Simulation summary

Task: estimate the DFT-PBEsol result for ordered BiTe0.5S0.5 in #160.
Answer: electronic DOS in a window of about ±0.2 eV centered on the Fermi energy 0.429 states/eV per atom and ⟨v_F⟩ 7.198 10⁵ m/s

Task: estimate the optB88-vdW result for Al1 Ni2 Pt2 in #12.
Answer: electronic DOS in a window of about ±0.2 eV centered on the Fermi energy 1.115 states/eV per atom

Task: estimate the OFR2 result for In1 Pd3 in #221 (+1.5% biaxial strain parallel to (111), zero out-of-plane strain).
Answer: electronic DOS in a window of about ±0.2 eV centered on the Fermi energy 0.828 states/eV per atom, ⟨v_F⟩ 3.461 10⁵ m/s, energy difference ΔE with respect to the unstrained lattice 7.920 meV atom⁻¹ and mean in-plane stress σ_∥ (positive = tensile) 5.210 GPa

Q: What does DFT-PBEsol give for GeV2C2Sn in P3m1 (on the lattice of GeSi2C2Sn)?
A: The electronic DOS in a window of about ±0.2 eV centered on the Fermi energy is 0.703 states/eV per atom.

Q: What does BLYP give for Ca1 Pt2 Y1 in #38?
A: The electronic DOS in a window of about ±0.2 eV centered on the Fermi energy is 0.457 states/eV per atom and the ⟨v_F⟩ is 5.104 10⁵ m/s.

Task: estimate the optB88-vdW result for C1 Co2 Ru1 Sc1 in #123 (-2% biaxial strain parallel to (001)).
Answer: electronic DOS in a window of about ±0.2 eV centered on the Fermi energy 0.450 states/eV per atom, spin polarisation of the electronic states near the Fermi level -32.68 %, maximum local spin moment 0.499 μB, energy difference ΔE with respect to the unstrained lattice 14.62 meV atom⁻¹ and mean in-plane stress σ_∥ (positive = tensile) -10.13 GPa

Task: estimate the r²SCAN-L result for Mo2Al in I4/mmm.
Answer: electronic DOS in a window of about ±0.2 eV centered on the Fermi energy 0.842 states/eV per atom and ⟨v_F⟩ 3.262 10⁵ m/s

Q: What does DFT-PBEsol give for Cu3 Ta1 in #225?
A: The electronic DOS in a window of about ±0.2 eV centered on the Fermi energy is 0.361 states/eV per atom, the ⟨v_F⟩ is 4.528 10⁵ m/s, the Hill-averaged shear modulus G_H is 52.00 GPa, the aggregate Young's modulus Y (VRH) is 143.3 GPa, the ħω_p (directional average) is 4.075 eV and the directionally averaged resistivity–mean free path product is 14.86 10⁻¹⁶ Ω m².

Q: What does DFT-PBEsol give for gamma''-NbNi3 (uniaxial strain ∥ [001]: +2%)?
A: The electronic DOS in a window of about ±0.2 eV centered on the Fermi energy is 0.418 states/eV per atom, the ⟨v_F⟩ is 4.024 10⁵ m/s, the energy difference ΔE with respect to the unstrained lattice is 3.292 meV atom⁻¹ and the uniaxial stress (tension positive) is 4.509 GPa.

Q: What does DFT-PBEsol give for Ra2HgSeO6 in Fm-3m?
A: The electronic DOS in a window of about ±0.2 eV centered on the Fermi energy is 0.664 states/eV per atom, the Hill-averaged shear modulus G_H is 22.93 GPa, the aggregate Young's modulus Y (VRH) is 64.37 GPa, the elastic modulus C11 is 119.7 GPa, the elastic modulus C12 is 107.4 GPa and the elastic modulus C44 is 50.74 GPa.

Q: What does N12 give for Ag1 Bi2 La1 in #129 (remark: doubtful: it relaxed to a cell whose proportions differ from the given one's by over 8%)?
A: The electronic DOS in a window of about ±0.2 eV centered on the Fermi energy is 0.399 states/eV per atom, the Hill-averaged shear modulus G_H is 31.54 GPa, the aggregate Young's modulus Y (VRH) is 80.45 GPa, the elastic modulus C11 is 99.44 GPa, the elastic modulus C12 is 46.34 GPa and the elastic modulus C13 is 44.33 GPa.

Task: estimate the PBEsol+D3(BJ)-ATM result for In1 Sn1 in #123.
Answer: electronic DOS in a window of about ±0.2 eV centered on the Fermi energy 0.487 states/eV per atom and ⟨v_F⟩ 12.01 10⁵ m/s

Task: estimate the DFT (LDA) result for Hf2 Mg1 Zr1 in #99.
Answer: electronic DOS in a window of about ±0.2 eV centered on the Fermi energy 0.938 states/eV per atom and ⟨v_F⟩ 2.880 10⁵ m/s

Task: estimate the AM05 result for Co in #223.
Answer: electronic DOS in a window of about ±0.2 eV centered on the Fermi energy 1.196 states/eV per atom, spin polarisation of the electronic states near the Fermi level -76.95 % and maximum local spin moment 1.789 μB
In experiments on Co (P63/mmc), the ordered moment is 1.71 μB (powder, for Co).

Task: estimate the DFT-r2SCAN result for In1 Mg2 Rh4 Ti1 in #123 (remark: doubtful: the average over energy may be far from the value at the Fermi level itself, and can even change the other way).
Answer: electronic DOS in a window of about ±0.2 eV centered on the Fermi energy 0.222 states/eV per atom

Task: estimate the DFT (LDA) result for O5 Os2 in #12.
Answer: electronic DOS in a window of about ±0.2 eV centered on the Fermi energy 0.344 states/eV per atom